First-principles data

With optB88-vdW, we obtain for CsNO3-II a V/N of 17.3 Å^3/atom. As measured, CsNO3 (P31) has a volume of 17.70 Å³/atom (diffraction).
With PBE+D3, we obtain for cubic Pt3Ho (No. 221) a V/N of 16.7 Å^3/atom. Experimentally, Pt3Ho (Pm-3m) has a volume of 16.71 Å³/atom (diffraction).
Calculations on MoI2 (Cmce) with r2SCAN+D4 yield a V/N of 35.8 Å^3/atom. Experiment gives MoI2 (Cmce) a volume of 34.64 Å³/atom (diffraction).
With rVV10, we obtain for Au (Fm-3m) a V/N of 18.6 Å^3/atom. In the lab, it shows a volume of 16.88 Å³/atom (293 K, diffraction).